DFT results

According to PBEsol+SOC, rhombohedral LaAlO3 in R-3c has a calculated widest gap near the Fermi level of 3.923 eV and a calculated gap between filled and empty levels of 3.923 eV. Experimentally, LaAlO3 (R-3c) has a band gap of 5.6 eV (single crystal, optical measurement).
According to HISS, TiBr2 in C2/m (remark: doubtful: the cells may be in different spin or electronic states, so their differences needn't come from the stated change) has a calculated widest gap near the Fermi level of 0.543 eV.